Calculated properties

Task: estimate the DFT-HSE06 result for a (010)-oriented NSSc$_{4}$ surface in C2/m, No. 12 (8.4 Å thick layer) (remark: doubtful: it includes the strain energy of another functional's geometry).
Answer: surface formation energy 1.51 J m-2

Task: estimate the evGW@r2SCAN result for Cd4Hg2S5Te in C222.
Answer: theoretical maximum gap around the Fermi energy 0.894 eV and theoretical HOMO-LUMO energy gap ΔE$_{HL}$ 0.894 eV

Task: estimate the DFT-r2SCAN result for the (010) surface of TaNiP in Pnma (7.1 Å film).
Answer: average nearest-neighbor distance ⟨d$_{NN}$⟩ 2.323 Å, slab thickness between the outermost nuclei 5.549 Å and smallest interatomic separation 2.196 Å

Task: estimate the GFN1-xTB (tight binding) result for substitutional antimony on the selenium site (Sb$_\text{Se}$) in a sheet of Nb$_{2}$S$_{4}$Se$_{2}$W (1 of 8 replaced).
Answer: N(E) within ~0.4 eV of E$_{F}$ 0.757 states/eV per atom

Task: estimate the DFT-HSE06 result for Ba2HfTe4 in P21/m.
Answer: theoretical maximum gap around the Fermi energy 2.193 eV and theoretical HOMO-LUMO energy gap ΔE$_{HL}$ 2.193 eV

Q: What does DFT-r2SCAN give for the (001) face of Cu$_{2}$InSi (copper indium silicide) in P2$_{1}$/m, No. 11 (12.5 Å thick layer)?
A: The N(E) within ~0.2 eV of E$_{F}$ is 0.340 states/eV per atom.

Task: estimate the MVS result for the (110) surface of VN in I41md (4.7 Å film).
Answer: E$_{vac}$ − E$_{CBM}$ 3.06 eV

Task: estimate the DFT-r2SCAN result for Pd18TlIn26 in R3m.
Answer: N(E) within ~0.4 eV of E$_{F}$ 0.257 states/eV per atom

Task: estimate the DFT-r2SCAN result for a neutral Pd vacancy (next to 10 Pd and 2 Y) in YPd7 in Fm-3m (32-atom cell).
Answer: N(E) within ~0.4 eV of E$_{F}$ 0.978 states/eV per atom

Q: What does PBEsol+D3(BJ) give for the (010) surface of ZnBi2O4 in C2/m (8.5 Å film)?
A: The E$_{vac}$ − E$_{CBM}$ is 3.17 eV.

Q: What does DFT-HSE06 give for substitutional indium on the silicon site (In$_\text{Si}$) in tetragonal S$_{2}$Si in I$\bar{4}$2d, No. 122 (1 of 16 replaced)?
A: The cell spin magnetic moment is 1 Bohr magnetons and the maximum local spin moment is 0.095 Bohr magnetons.

Q: What does DFT-r2SCAN give for substitutional copper on the manganese site (Cu$_\text{Mn}$) in MnGa$_{4}$ intermetallic in R$\bar{3}$m, No. 166 (1 of 6 replaced)?
A: The N(E) within ~0.4 eV of E$_{F}$ is 0.353 states/eV per atom, the spin polarization near E$_{F}$ is 15.19 %, the cell spin magnetic moment is 3.478 Bohr magnetons and the maximum local spin moment is 2.327 Bohr magnetons.

Task: estimate the optB86b-vdW result for the (010) surface of Al5P2As2Sb in Cm (4.0 Å film) (remark: doubtful: it includes the strain energy of another functional's geometry).
Answer: surface formation energy 0.76 J m-2

Task: estimate the vdW-DF-cx result for Ba$_{3}$LaO$_{4}$ (barium lanthanum oxide) in C2/m, No. 12 (remark: doubtful: it includes the strain energy of another functional's geometry).
Answer: E$_{form}$ -2.93 eV/atom

Q: What does DFT-HSE06 give for Ti6CuSe2 in P-62m?
A: The theoretical band gap is 0.00 eV.

Q: What does MACE-MPA-0 (machine-learned potential) give for a neutral Si-on-Ge antisite (6-fold site) in SnGe3Si2N8 in C2/m (28-atom cell, from the pure elements)?
A: The formation energy is -2.38 eV.

Task: estimate the HSE06+D3(BJ) result for Cl substituting for S (site 2 of 5) in ZrSn2S5Se in Cm (1 in 15).
Answer: theoretical maximum gap around the Fermi energy 0.961 eV and theoretical HOMO-LUMO energy gap ΔE$_{HL}$ 0.000 eV

Task: estimate the DFT-HSE06 result for Ba$_{2}$ThCu$_{2}$S$_{5}$ (barium thorium copper sulfide) in C2/m, No. 12.
Answer: mean atomic volume 24.1 A^3/atom
In the lab, it shows a volume of 23.49 Å³/atom (100 K, diffraction).

Task: estimate the DFT-PBEsol result for TiMo2NbC4 in C2/m.
Answer: E$_{form}$ -0.43 eV/atom

Task: estimate the DFT-r2SCAN result for the (0001) surface of Fe2CoNi2 in R-3m (10.1 Å film).
Answer: surface formation energy 1.89 J m-2

Q: What does optPBE-vdW give for Mn$_{5}$FeCo$_{4}$ intermetallic in P4/mmm, No. 123?
A: The N(E) within ~0.2 eV of E$_{F}$ is 0.924 states/eV per atom, the spin polarization near E$_{F}$ is 80.17 % and the maximum local spin moment is 2.816 Bohr magnetons.

Task: estimate the r2SCAN+rVV10+SOC result for the (11$\bar{2}$0) face of CsScS$_{2}$ (cesium scandium sulfide) in R3m, No. 160 (17.2 Å thick layer).
Answer: E$_{vac}$ − E$_{VBM}$ 4.11 eV

Task: estimate the r2SCAN-L result for Pt2AuCu5 in I4/mmm.
Answer: N(E) within ~0.4 eV of E$_{F}$ 0.403 states/eV per atom

Q: What does DFT-HSE06 give for substitutional calcium on the strontium site (Ca$_\text{Sr}$) in B$_{2}$NRh$_{2}$Sr in I4/mmm, No. 139 (1 of 5 replaced)?
A: The N(E) within ~0.4 eV of E$_{F}$ is 0.166 states/eV per atom.